First-principles data

L12 FePd3, Sb_Fe, 11.1% Sb
functional: LDA
electronic DOS in a window of about ±0.4 eV centered on the Fermi energy: 1.059 states/eV per atom
spin polarisation near the Fermi level: -51.66 %
total magnetization of the cell: 33.91 μ_B
largest local magnetic moment (spin contribution): 3.326 μ_B

hcp Au
functional: HSE06
theoretical band gap Eg: 0.00 eV
measured: Au (Fm-3m): band gap = 0 eV (a metal, no gap)

iron zirconium oxide (Fe2ZrO5) in Cmcm, No. 63, neutral O_i, 48-atom cell
functional: HSE06
theoretical width of the largest electronic gap close to EF: 3.386 eV
theoretical occupied-unoccupied gap: 3.386 eV
total magnetization of the cell: 0.000 μ_B
largest local magnetic moment (spin contribution): 4.134 μ_B

wolframite-type NiMoO4, Al_Ni, 1 in 4
functional: TASK
remark: not the ground state
theoretical width of the largest electronic gap close to EF: 0.908 eV
theoretical occupied-unoccupied gap: 0.000 eV
measured: undoped NiMoO4 (P2/c): band gap = 1.7 eV (polycrystal, 295 K, optical reflectance edge)